{"compound": "hexagonal Mg2VB6", "space_group": "P6/mmm", "method": "r2SCAN", "net magnetization [μB per atom]": 0.00}
{"compound": "trigonal AlHTe", "space_group": "P3m1", "method": "HSE06", "net magnetization [μB per atom]": 0.00}
{"compound": "RbPd2P2", "space_group": "I4/mmm", "method": "r2SCAN", "net magnetization [μB per atom]": 0.00}
{"compound": "Zr4Al2Pb", "space_group": "Cmmm", "method": "r2SCAN", "net magnetization [μB per atom]": 0.00}
{"compound": "LaAc3Te6", "space_group": "R-3c", "method": "r2SCAN+D4", "net magnetization [μB per atom]": 0.00}
{"compound": "orthorhombic BaSmIr", "space_group": "Pnma", "method": "r2SCAN", "remark": "4f moments left out", "net magnetization [μB per atom]": 0.00}
{"compound": "tetragonal Ba4MgO5", "space_group": "I4/m", "method": "r2SCAN+U", "net magnetization [μB per atom]": 0.00}
{"compound": "orthorhombic CsAcCdTe3", "space_group": "Cmcm", "method": "PBE", "net magnetization [μB per atom]": 0.00}
{"compound": "rhombohedral Li4Ti5V6S24", "space_group": "R-3", "method": "r2SCAN", "remark": "the magnetic order is undecided", "net magnetization [μB per atom]": 0.15}
{"compound": "tetragonal HfZrC2", "space_group": "P4/mmm", "method": "r2SCAN", "net magnetization [μB per atom]": 0.00}
{"compound": "orthorhombic Li3BeO(PO4)", "space_group": "Pna2_1", "method": "HSE06", "net magnetization [μB per atom]": 0.00}
{"compound": "BaHg2ZnTe4", "space_group": "I-42m", "method": "r2SCAN+rVV10", "net magnetization [μB per atom]": 0.00}
{"compound": "trigonal Ba2SrAg3P3", "space_group": "P3m1", "method": "HSEsol", "net magnetization [μB per atom]": 0.00}
{"compound": "monoclinic CrFeGe2", "space_group": "P2_1", "method": "r2SCAN", "net magnetization [μB per atom]": 1.01}
{"compound": "double perovskite Ba2MgMoO6", "method": "r2SCAN", "net magnetization [μB per atom]": 0.00}
{"compound": "Cs2NaLi2I5", "space_group": "C2/m", "method": "r2SCAN+rVV10", "net magnetization [μB per atom]": 0.00}
{"compound": "tetragonal CuFeF6", "space_group": "P4_2/n", "method": "r2SCAN+U", "net magnetization [μB per atom]": 0.38}
{"compound": "monoclinic Fe3O4F", "space_group": "Cc", "method": "r2SCAN+U", "net magnetization [μB per atom]": 0.00}
{"compound": "hexagonal TlBaBiF6", "space_group": "P-6", "method": "HSEsol", "net magnetization [μB per atom]": 0.00}
{"compound": "trigonal LuBeAlC2", "space_group": "P3m1", "method": "r2SCAN", "net magnetization [μB per atom]": 0.00}
{"compound": "hexagonal CePtSn", "space_group": "P-62m", "method": "r2SCAN", "remark": "the magnetic order is undecided", "net magnetization [μB per atom]": 0.35}
{"compound": "CsTlF4", "space_group": "P4/mmm", "method": "PBE", "net magnetization [μB per atom]": 0.00}
{"compound": "rhombohedral perovskite BiAlO3", "method": "HSE06+D3", "net magnetization [μB per atom]": 0.00}
{"compound": "orthorhombic Al2VO4", "space_group": "Imma", "method": "PBE", "net magnetization [μB per atom]": 0.43}
{"compound": "cubic BeTi2O4", "space_group": "F-43m", "method": "PBE", "net magnetization [μB per atom]": 0.00}
{"compound": "monoclinic La2CoMnO6", "space_group": "C2/m", "method": "r2SCAN", "net magnetization [μB per atom]": 0.60, "experimental value": "La2CoMnO6 (P21/c): saturation moment per atom 0.568 μB (powder, 5 K, vibrating-sample magnetometry at 5 T)"}
{"compound": "Tl3Hg2F7", "space_group": "I4/mmm", "method": "r2SCAN", "net magnetization [μB per atom]": 0.00}
{"compound": "monoclinic Eu2AlS3Br", "space_group": "P2_1", "method": "r2SCAN+rVV10", "net magnetization [μB per atom]": 2.00}
{"compound": "tetragonal YbZn2Al2", "space_group": "I4/mmm", "method": "r2SCAN", "net magnetization [μB per atom]": 0.00}
{"compound": "monoclinic Ca2LuI6", "space_group": "P2/m", "method": "r2SCAN+rVV10", "net magnetization [μB per atom]": 0.00}
{"compound": "tetragonal LaPd2Si2", "space_group": "I4/mmm", "method": "r2SCAN", "net magnetization [μB per atom]": 0.00}
{"compound": "monoclinic Tb2AuGe6", "space_group": "Cm", "method": "r2SCAN", "remark": "4f moments left out", "net magnetization [μB per atom]": 0.00}